compound	symmetry	case	theory	computed lowest direct bandgap [eV]	experiment
Ca₂PI	R3̄m	pressure: 4 GPa	GGA-PBEsol	1.502	-
BN (boron nitride)	F4̄3m	+3% [110] uniaxial strain, lateral dimensions fixed	PBEsol+D3(BJ)	8.204	BN (hexagonal layered, P63/mmc): smallest direct gap = 6.36 eV (film, 300 K, photocurrent excitation spectroscopy)
vacancy-ordered double perovskite Cs2SnCl6	Fm-3m	at 1.5 GPa	HSE06@PBE	3.805	Cs2SnCl6 (vacancy-ordered double perovskite, Fm-3m) at ambient pressure: band gap = 3.9 eV
calcite lutetium borate	R3̄c	-	GGA-PBEsol	5.357	-
beta-cristobalite SiO2	I-42d	+2% uniaxial strain along [001], other dimensions held	GW (G0W0 from PBE)	8.839	unstrained SiO2 (P42/mnm): optical gap = 8.75 eV (single crystal, 290 K, optical absorption threshold)
marcasite-type iron diselenide	-	under biaxial strain of +2.4% in the (100) plane	WC	0.894	-
CuAu-ordered GaAlN2	P-4m2	+1% biaxial strain in the (001) plane, other dimensions held	r2SCAN+rVV10	3.222	-
rock salt rubidium hydride	Fm3̄m	-	AM05	2.840	band gap = 4.91 eV (powder, optical transmission)
sphalerite zinc(II) selenide	-	pressure: 2 GPa	mBJ	2.985	ZnSe (F-43m) at ambient pressure: band gap = 2.7 eV (bulk)
YScIn₂N₄	I4̄m2	-	LAK	2.011	-
SiC (silicon carbide)	P3m1	+2% uniaxial strain parallel to [11̄00]	GW (G0W0 from PBE)	2.991	unstrained SiC (3C, F-43m): smallest direct gap = 5.8 eV (X5v-X1c critical point transition, assigned with band calculation, reflectivity)
rutile SnO2	P42/mnm	-	HSE06@PBE	2.724	band gap = 3.5 eV (rutile)
CdCl₂ (cadmium(II) chloride)	R3̄m	+1.6% uniaxial strain parallel to [112̄0]	HSE06@PBE	4.848	unstrained CdCl2 (R-3m): band gap = 6.4 eV (single crystal, near-normal-incidence reflectance)
Mg₂HgSSe₂	I4̄m2	at the lattice parameters of Cd₂HgSSe₂	HSE06@PBE	1.799	-
zinc blende beryllium selenide	F4̄3m	pressure: 12 GPa	HSE06+D3(BJ)	6.013	BeSe (zincblende, F-43m) at ambient pressure: smallest direct gap = 5.5 eV (direct gap at zone centre)
Mg₃Sb₂ (magnesium antimonide)	P3̄m1	-1% uniaxial strain parallel to [112̄0]	HSE06@PBE	1.790	-
TiSi₂C₃	I4̄m2	(001)-plane biaxial strain: +3%, cell clamped out of plane	GGA-PBEsol	0.820	-
antifluorite Rb2Se	Fm-3m	+1.2% biaxial strain in the (001) plane	GW (G0W0 from PBE)	3.551	-
ordered Mg₀.₅Hg₀.₅S	P4̄m2	under biaxial strain of -2% in the (001) plane	HSE06@PBE	2.127	-
zinc blende cadmium telluride	-	-	GW (G0W0 from PBE)	1.431	band gap = 1.44 eV (298 K)
rutile zinc difluoride	P4₂/mnm	under biaxial strain of +3% in the (001) plane	LDA+U	4.170	unstrained ZnF2 (P42/mnm): band gap = 7.0 eV
KSnP	P6₃mc	-	GW (G0W0 from PBE)	1.673	-
ordered Mg₀.₅Zn₀.₅Se	R3̄m	+3.38% shear deformation between [112̄0] and [0001]	HSE06@PBE	1.448	-
Cs2TiCl6	Fm-3m	-0.8% biaxial strain in the (001) plane	GGA-PBE	2.243	-